Computed values

Zn₂GeTe₄ (I4̄, tetragonal) by PBEsol → calculated electronic band gap 0.15 eV
YInO₃ (Pna2₁, orthorhombic), in the BiInO₃ lattice by PBEsol0 → calculated electronic band gap 4.25 eV; vs experiment: unstrained YInO3 (P63cm): band gap 3.8 eV (powder, diffuse reflectance edge)
NaGaSe₂ (R3̄m, rhombohedral) by vdW-DF-C09 → m_e* 0.31 mₑ
InAlBi2 (Pmmn) by PBEsol (remark: without LO-TO splitting) → maximum zone-center phonon frequency (no LO-TO splitting) 206 cm^-1